Calculated properties

- V₂Pt₃ (space group I4/mmm, tetragonal): r2SCAN enthalpy of formation -0.59 eV/atom
- CuAg₅Sn₂Sb₂ (space group Pm, monoclinic): HSE06 density of states within about 0.4 eV of the Fermi energy 0.336 states/eV per atom, mixing enthalpy with respect to P21/m Ag₃SnSb and P21/m Cu₃SnSb 6.631 meV per atom
- Sr2Zn4AlGe3 (space group P-4m2), neutral Zn vacancy (site 1 of 3), 30-atom cell, from the pure elements: r2SCAN ΔE_f 0.98 eV
- Ca₂MgPAs (space group Cmc2₁, orthorhombic), neutral P vacancy (VP), 30-atom cell, μ_i = μ_i(pure element): r2SCAN ΔE_f 4.15 eV
- CsCl-type YAl: PBEsol density of states within about 0.4 eV of the Fermi energy 0.402 states/eV per atom
- Ca₂GeS₄(001) slab (space group Fddd, orthorhombic), d_slab = 11.3 Å: HSE06 nearest-neighbor distance averaged over all atoms 2.382 Å, separation of the film's two opposite outermost atomic planes 9.885 Å, shortest interatomic distance 2.207 Å
- Sc3Rh2 (space group P-3m1), (0001) surface, 16.6 Å film: HSE06 calculated E_g 0.00 eV
- Fe5C2 (space group C2/c), (001) surface, 4.9 Å film: HSE06 (remark: doubtful: it includes the strain energy of another functional's geometry) γ_surf 1.87 J m⁻²
- Sr4Cu2Al3 (space group C2/m), (110) surface, 7.8 Å film: PBEsol γ_surf 0.72 J m⁻²
- BiPO₄ (space group Cmcm, orthorhombic): r2SCAN+D3(BJ)-ATM atomic volume 13.3 Å3/atom [experiment: BiPO4 (P21/m): volume = 13.44 Å³/atom (diffraction)]
- In₄Ga₃As₇ (space group P1, triclinic): HISS calculated widest band gap in the vicinity of the Fermi level 1.073 eV, calculated highest occupied to lowest unoccupied eigenvalue gap 1.073 eV
- Fe3B2 (space group Immm): r2SCAN density of states within about 0.4 eV of the Fermi energy 0.513 states/eV per atom, spin polarization P close to the Fermi level -44.63 %, largest atomic spin magnetic moment 2.275 μ_B
- Mg₃Zr (space group P4/mmm, tetragonal), neutral native Mg interstitial (Mgᵢ), cell size N_atoms = 32: r2SCAN (remark: doubtful: the result may have an error that comes from the set-up or the analysis) maximum host-atom displacement 2.508 Å
- VNi₁₂Sb₃ (space group P4/mmm, tetragonal): PBEsol density of states within about 0.4 eV of the Fermi energy 0.864 states/eV per atom, G_Hill 77.42 GPa, Young's modulus (Voigt–Reuss–Hill average) 205.9 GPa, elastic constant C11 293.8 GPa, elastic constant C12 153.6 GPa, elastic constant C13 161.7 GPa
- LuAgTe₂(100) slab (space group P4̄2₁m, tetragonal), d_slab = 6.9 Å: PBEsol E_vac − E_CBM 4.16 eV
- MgCuP (space group F4̄3m, cubic): PBEsol (remark: without LO-TO splitting) top zone-centre optical mode 334 cm^-1
- PrCoGe₃(100) slab (space group I4mm, tetragonal), d_slab = 4.2 Å: SOGGA (remark: doubtful) calculated E_g 0.00 eV
- In2Al2PAs3 (space group P3m1): HSE06 calculated E_g 1.37 eV
- HfNi₂Si₂ (space group I4/mmm, tetragonal), K-on-Hf substitution (KHf), 1 in every 5 substituted: SG4 density of states within about 0.4 eV of the Fermi energy 0.590 states/eV per atom
- Al₅P₂As₂Sb(112̄0) slab (space group R3m, rhombohedral), d_slab = 8.0 Å: LDA (remark: doubtful: it includes the strain energy of another functional's geometry) γ_surf 0.85 J m⁻²
- SrInSn₄(010) slab (space group Immm, orthorhombic), d_slab = 7.0 Å: PET-OMAD-S (machine-learned potential) γ_surf 0.68 J m⁻²
- MnPdS₂(101̄0) slab (space group R3̄m, rhombohedral), d_slab = 4.5 Å: HSE06 calculated E_g 0.00 eV
- B-type Sc₂O₃, Cd-on-Sc substitution (CdSc) (site 2 of 3), 1 in every 18 substituted: r2SCAN lattice parameter a 13.33 Å, cell length b 3.198 Å, lattice constant c 8.029 Å, average distance from the dopant site to its 6 nearest neighbors 2.266 Å, volume change per atom 1.321 %
- ScHfAu4 (space group C2/m), (010) surface, 3.5 Å film: r2SCAN density of states within about 0.2 eV of the Fermi energy 0.747 states/eV per atom
- Rh₅NiIn₆(001) slab (space group P2/m, monoclinic), d_slab = 20.5 Å: HSEsol calculated E_g 0.00 eV
- TaNi₂Al₃ (space group P4/mmm, tetragonal), neutral Ni vacancy (VNi), 24-atom cell, μ_i = μ_i(pure element): PBEsol ΔE_f 1.21 eV
- VHf₂Se₂S₄ (space group C2/m, monoclinic): r2SCAN (remark: doubtful: it includes the strain energy of another functional's geometry) mixing enthalpy with respect to P3̄1m VHf₂Se₆ and P3̄1m VHf₂S₆ 0.684 meV per atom
- SbTe (space group P-3m1), Pd substituting for Sb (site 2 of 3), 1 in 24: rVV10 largest atomic spin magnetic moment 0.314 μ_B
- PbSnS2 (space group R-3m), Sb substituting for Sn, 1 in 7: PBEsol (remark: doubtful) energy of substitution 1.02 eV
- Cd₅HgS₃Te₂Se (space group Cm, monoclinic): r2SCAN enthalpy of formation -0.60 eV/atom
- Sr₄PtAg (space group P4/mmm, tetragonal), Cd-on-Ag substitution (CdAg), 1 in every 4 substituted: LDA (remark: doubtful: it includes the strain energy of another functional's geometry) energy of substitution 0.13 eV
- CuTa2O6 (space group Imm2), Co substituting for Cu, 1 in 4: r2SCAN+rVV10 total magnetization of the cell 6 μ_B, largest atomic spin magnetic moment 2.618 μ_B